DFT results

GGA-PBEsol predicts that tetragonal SrGaScS4 in P4/nbm has a heat of formation of -1.47 eV atom⁻¹.
GGA-PBEsol predicts that tetragonal Ti2ZnAl in P4/mmm has a bulk modulus B_0 of 121 GPa.
HSE predicts that trigonal MgZn2Se2Te in P3m1 has a volume of 26.3 Å³/atom.
r²SCAN gives orthorhombic BeCd2Zn2S5 in Imm2 an electron band mass of 0.21 m_0.
r²SCAN gives trigonal ordered Sn0.25Si0.75O2 in P3 a maximum zone-centre phonon frequency ω_max of the modelled cell of 1231 1/cm.
PET-OMat-S (machine-learned potential) predicts that trigonal YSc2Ga3N6 in P-3m1 has a heat of formation of -0.90 eV atom⁻¹.
HSE06+D3(BJ) gives GeS2 in P21/c a volume of 23.2 Å³/atom. Experiment gives GeS2 (I-42d) a volume of 22.88 Å³/atom (diffraction).
vdW-DF2 gives Ba2SrRuO6 in I4/m (-1.5% biaxial strain in the (001) plane) (remark: not the ground state) a magnetic moment per atom of 0.20 μB/atom.
r²SCAN predicts that PbCdSTe in R3m has an electron band mass of 0.18 m_0.
GGA-PBEsol gives CuAu-ordered CuAlS2 a lowest ω_opt(Γ) (< 0 if imaginary) of 99.56 1/cm, a Tr(κ_L)/3 at room temperature of 11.46 W/(m·K), a phonon thermal conductivity perpendicular to the c-axis at room temperature of 12.52 W/(m·K) and an isotropic average of the lattice thermal conductivity tensor at room temperature in the absence of isotopic disorder of 11.56 W/(m·K).
r2SCAN+rVV10 gives orthorhombic HfZr2Pt3Sn3 in Amm2 a calculated E_g of 0.00 eV.
r2SCAN+D3(BJ) predicts that tetragonal GaPSe4 in P-42c (under 1 GPa pressure) has a lowest ω_opt(Γ) (< 0 if imaginary) of 51.00 1/cm.
r²SCAN predicts that CdCu4 in I4/m (remark: without LO-TO splitting) has an ω_max(Γ) of 203 1/cm.
HSE gives Hg3NI3 in Pm a calculated minimum vertical band gap of 0.730 eV.
r2SCAN+SOC predicts that Mg3Cu2Pb in P4/mmm has a volume of 18.7 Å³/atom.
HSE predicts that hexagonal Ta2Ti2MoP5 in P-6m2 has a density of electronic states g(E) within roughly 0.2 eV on either side of the Fermi level of 0.285 states/eV per atom, a spin polarization near E_F of -35.49 % and a largest on-site spin moment of 0.558 μ_B.
PET-OMat-S (machine-learned potential) gives BeCu2PbTe4 in I-4 a bulk modulus B_0 of 47 GPa.
GGA-PBEsol gives Ti2NbZn in I4/mmm (remark: without LO-TO splitting) an ω_max(Γ) of 276 1/cm.
r2SCAN50 predicts that Sr2CN2O in R-3m has a calculated minimum vertical band gap of 7.936 eV.
vdW-DF-cx predicts that MnFe2Ge3 in Cmmm has a magnetic moment per atom of 0.80 μB/atom.
r²SCAN predicts that CeCuGe in P63/mmc (+1.6% biaxial strain in the (0001) plane) (remark: doubtful: the run may have ended in a false, metastable or unconverged electronic or spin state) has a volume of 21.3 Å³/atom. As measured, unstrained CeCuGe (P63/mmc) has a volume of 20.97 Å³/atom (diffraction).
GGA-PBEsol predicts that tetragonal ordered PbS0.4Se0.6 in I4/mmm ((001) biaxial strain, ε = +1.5%) has a volume of 28.1 Å³/atom.
HSE gives InS in Pnnm (+0.8% biaxial strain in the (001) plane) (remark: doubtful: the result may owe much to the strain of another method's geometry) a calculated E_g of 2.23 eV. In the lab, unstrained InS (β, orthorhombic, Pnnm) shows a band gap of 2.07 eV (indirect).
GGA-PBEsol gives orthorhombic Y2ScInN4 in Cmmm (remark: doubtful) a direction-averaged optical dielectric constant of 10.36 and a static refractive index n(0) averaged over directions of 3.218.
GGA-PBEsol predicts that tetragonal Be2TeO in P-4m2 has a density of electronic states g(E) within roughly 0.4 eV on either side of the Fermi level of 0.149 states/eV per atom.
r²SCAN predicts that Fr2Ga2Sb2O in C2/m has a volume of 32.1 Å³/atom.
SevenNet-0 (machine-learned potential) gives tetragonal YZr2N3 in I4/mmm ((001) biaxial strain, ε = +1%) a strain energy per atom of 3.756 meV atom⁻¹ and a mean in-plane stress σ_∥ (positive = tensile) of 4.537 GPa.
PBE0 predicts that rhombohedral Ba3Mg3AsP2H3 in R3 has a calculated E_g of 3.27 eV.
HSE gives double perovskite Cs2AgInF6 in Fm-3m a calculated minimum vertical band gap of 4.216 eV.
GGA-PBEsol gives PtRh2Al4 in Cmmm an intrinsic resistivity at 300 K of 11.6 uOhm cm.
r²SCAN gives monoclinic TiHfTaGe6 in P2 a mean separation ⟨d⟩ between tantalum and its 10 closest neighbors of 2.811 Å and a mean separation ⟨d⟩ between hafnium and its 10 closest neighbors of 2.824 Å.
r2SCAN50+SOC gives tetragonal BaAg2Br8 in I422 (uniaxial [110] strain of +1%) (remark: doubtful: it relaxed to a cell whose proportions differ from the given one's by over 8%) a strain energy per atom of 0.218 meV atom⁻¹ and a uniaxial tensile stress (negative in compression) of 0.202 GPa.